Simulation summary

Formula; Space group; Case; Method; Remark; Result; experiment
SmNi2Si2; I4/mmm; (100) surface, 4.0 Å film; GGA-PBEsol; -; "density of states within about 0.2 eV of the Fermi level 2.509 states/eV per atom; spin polarisation near the Fermi level 67.12 %; largest spin moment on one atom 5.566 μB"; -
CrWN2; Cm; neutral N interstitial, 32-atom cell; r²SCAN; -; "density of states within about 0.4 eV of the Fermi level 0.339 states/eV per atom; net spin moment of the cell 0.088 μB; largest spin moment on one atom 2.918 μB"; -
BaPdSi; P213; -; r²SCAN; -; lattice constant a 6.703 Å; a = 6.662 Å
NbPd9Ag2; P4/mmm; -; r²SCAN; -; "lattice constant a 3.950 Å; lattice constant c 11.86 Å"; -
WIrCo2; Ama2; Co-site Ru (RuCo) (next to 6 Co, 2 Ir and 4 W), 1 in 16; HSE12s; -; "density of states within about 0.4 eV of the Fermi level 0.392 states/eV per atom; spin polarisation near the Fermi level 27.55 %; net spin moment of the cell 25.67 μB; largest spin moment on one atom 2.215 μB"; -
Mg7CuO8; P4/mmm; neutral Mg vacancy (VMg) (site 1 of 4), 32-atom cell, from the pure elements; TM; doubtful: it includes the strain energy of another functional's geometry; formation energy 5.72 eV; -
Sr3Ti2AlO9; P-3m1; neutral O vacancy (VO) (next to 2 Ti), 45-atom cell, from the pure elements; HSE; doubtful: it includes the strain energy of another functional's geometry; formation energy -1.69 eV; -
Mg6Sn5Bi; Immm; -; r2SCAN+D3(BJ); -; density of states within about 0.4 eV of the Fermi level 0.405 states/eV per atom; -
CuAu-ordered CuInS2; -; -; r²SCAN; -; "lattice constant a 3.933 Å; lattice constant c 5.487 Å; density 4.745 g/cm³; mean distance to the nearest neighbour 2.357 Å; mean distance from S to its 4 nearest neighbours 2.401 Å"; "a = 3.932, c = 5.498 Å (single crystal, single-crystal X-ray diffraction); CuInS2 (roquesite, I-42d): density = 4.8 g/cm³"
CoPdNi5; R3m; (11-20) face, 3.8 Å film; r²SCAN; -; work function 4.36 eV; -
BaPd5Ga2; Immm; Cd substituting for Pd (9-fold site), 1 in 20; r²SCAN; -; density of states within about 0.4 eV of the Fermi level 0.350 states/eV per atom; -
ZrTiMoPd; F-43m; -; EAM (force field); -; "shear modulus (Hill average) 38.31 GPa; Young's modulus (Hill average) 106.5 GPa; elastic constant C11 177.9 GPa; elastic constant C12 152.5 GPa; elastic constant C44 76.89 GPa; Poisson's ratio (Hill average) 0.390"; -